Simulation summary

GGA-PBEsol predicts that RuCoIr6 [P4/mmm] (at 2.5 GPa) has an average volume per atom of 13 Å³ per atom.

GGA-PBEsol gives FeNiP [P-62m] an average volume per atom of 11 Å³ per atom.

DFT-LDA gives CGaTi<sub>3</sub> [Pm-3m] (-3% (001) biaxial strain) a calculated bandgap energy of 0.0 eV.

As measured, Ti5Te4 (I4/m) has a = 10.16, c = 3.77 Å (Te4Ti5 type). r²SCAN gives Ti5Te4 [I4/m] a unit-cell parameter a of 10.20 Å, a lattice parameter c of 3.757 Å, a density of 6.374 g/cm³, a mean nearest-neighbour (NN) spacing of 2.797 Å, a smallest first-neighbour distance of titanium of 2.784 Å and a longest Ti bond length in the first coordination shell of 2.942 Å.

BLYP gives BrCdCl<sub>2</sub>Cs [P4/mmm] an elastic constant C<sub>33</sub> of 41.79 GPa, an elastic constant C<sub>44</sub> of 8.74 GPa, a Poisson's ratio from the Hill-averaged bulk and shear moduli of 0.297, a longitudinal sound speed in the polycrystalline material of 3.174 km/s, a polycrystalline transverse sound velocity of 1.706 km/s and an elastic Debye temperature θ<sub>D</sub> of 174.8 K.

MACE-MPA-0+D3(BJ) (machine-learned potential) gives antimony selenobromide (SbSeBr) [P6<sub>3</sub>mc] (using the SbSeCl cell parameters) an elastic constant C<sub>44</sub> of 11.30 GPa and a Poisson's ratio from the Hill-averaged bulk and shear moduli of 0.310.

GGA-PBEsol predicts that Fe<sub>9</sub>Ge [C2/m] (ferromagnetically ordered) has a net magnetic moment μ of 1.9 Bohr magnetons per atom.

HSE predicts that M-fergusonite lutetium niobate has a calculated bandgap energy of 5.3 eV.

DFT-LDA predicts that CoPt<sub>3</sub> [I4/mmm] has a calculated bandgap energy of 0.0 eV.

HSE12 predicts that C4H5N3O2 [P1] (at 1 GPa) has a calculated bandgap energy of 3.4 eV.

SevenNet-0 (machine-learned potential) gives HgPb<sub>2</sub>S<sub>5</sub>Sn<sub>2</sub> [Cm] (50% unlike-species pairs, Cm ordering) a formation energy per atom of -0.4 eV atom⁻¹.

HISS predicts that tetragonal PbTiO3 [P4mm] (+0.75% shear strain between [110] and [001]) has a calculated minimum direct band gap of 4.474 eV and an orientationally averaged effective hole mass (harmonic average) of 0.544 mₑ.

PET-MAD-S 1.6 (machine-learned potential) gives Nb2Au4Cd3 [P-3m1] a formation energy per atom of 0.0 eV atom⁻¹.

PET-OMat-S (machine-learned potential) predicts that GeNi<sub>5</sub> [Cmmm] has a bulk modulus B of 190 GPa.

PBEsol+DMFT predicts that IrRu<sub>2</sub>Ti<sub>3</sub> [I4/mmm] (-1.2% (001) biaxial strain) has a long-time d-shell moment in the paramagnet (maximum over sites) of 0.095 μ_B, a largest unscreened (instantaneous) d-shell local moment of 1.568 μ_B and a m*/m<sub>band</sub> of 1.137.

GGA-PBEsol predicts that Be2Pb5S5Se2 [Cm] has an orientationally averaged effective hole mass (harmonic average) of 0.839 mₑ.

HSE gives Cd<sub>3</sub>HgS<sub>7</sub>Zn<sub>3</sub> [R3m] a formation energy per atom of -0.7 eV atom⁻¹.

r2SCAN+rVV10 gives CaFeNiSi<sub>2</sub> [C2] a density of states within about 0.4 eV of the Fermi energy of 0.538 states/eV per atom and an energy relative to the I-4m2 ordering of 6.228 meV per atom.

HSE gives CeCu2Pb2 [I4/mmm] (remark: doubtful: the cells may be in different spin or electronic states, so their differences needn't come from the stated change) a formation energy per atom of -0.4 eV atom⁻¹.

GGA-PBEsol predicts that Mn<sub>2</sub>ScTi [P4/mmm] has a density of states within about 0.2 eV of the Fermi energy of 1.087 states/eV per atom, a mean Fermi speed of 2.907 10⁵ m/s, a degree of spin polarisation around E<sub>F</sub> of -72.99 % and a largest on-site spin moment of 1.544 μ_B.

HSE predicts that BrF<sub>3</sub>PdTl<sub>2</sub> [Amm2] (strained +4.5% in shear between [001] and [100]) has an electron effective mass of 0.83 mₑ.

MACE-MPA-0 (machine-learned potential) gives PRhTh [F-43m] (remark: doubtful: the cell is unstable against strain in DFT) an elastic constant C<sub>11</sub> of 190.4 GPa, an elastic constant C<sub>12</sub> of 132.6 GPa and an elastic constant C<sub>44</sub> of -16.41 GPa.

GGA-PBEsol predicts that Ag<sub>2</sub>Pd<sub>3</sub>Sb [Cmmm] (remark: doubtful: it relaxed to a cell whose proportions differ from the given one's by over 8%) has a formation energy per atom of -0.2 eV atom⁻¹.

r2SCAN+SOC gives AuIn [Pnma] (+2.4% uniaxial strain along [100]) an average volume per atom of 21 Å³ per atom.

GGA-PBEsol gives Ba<sub>2</sub>ClKO<sub>6</sub> [R-3m] a bulk modulus B of 93 GPa.

GGA-PBEsol predicts that SnNi5 [P-62m] has an elastic constant C<sub>13</sub> of 135.4 GPa, an elastic constant C<sub>33</sub> of 341.4 GPa, an elastic constant C<sub>44</sub> of 63.68 GPa, a largest on-site spin moment of 0.101 μ_B, a Poisson's ratio from the Hill-averaged bulk and shear moduli of 0.343 and a longitudinal sound speed in the polycrystalline material of 5.518 km/s.

DFT-LDA predicts that Ti5Hf [Amm2] (on the lattice of Ti5Ta) has a density of states within about 0.2 eV of the Fermi energy of 1.178 states/eV per atom.

MACE-MPA-0 (machine-learned potential) gives Co<sub>7</sub>Cr [P-6m2] a formation energy per atom of 0.0 eV atom⁻¹.

In experiments on unstrained CsPbBr3 (Pnma), the volume is 39.83 Å³/atom (diffraction). PET-MAD-S 1.6 (machine-learned potential) gives orthorhombic cesium lead tribromide (-1% (010) biaxial strain) an average volume per atom of 38 Å³ per atom.

mBJ predicts that PbCdSn4S6 [P2/m] (at 8 GPa) has a calculated bandgap energy of 0.0 eV.

r²SCAN gives Al<sub>2</sub>As<sub>3</sub>In<sub>4</sub>P<sub>3</sub> [P3m1] a density of 4.565 g/cm³, a mean nearest-neighbour (NN) spacing of 2.488 Å, a unit-cell parameter a of 4.143 Å, a lattice parameter c of 20.33 Å and an avg. NN distance at the Al site (4 neighbors) of 2.462 Å.

HSE gives CsKTeF6 [P312] a formation energy per atom of -2.5 eV atom⁻¹.